Calculated properties

C in R-3m, sheet, 4 layers | optB86b-vdW (remark: doubtful) | work function 4.42 eV [measured: C (P63/mmc): work function 4.8 eV (film, 7 layers, Kelvin probe force microscopy in ultra-high vacuum)]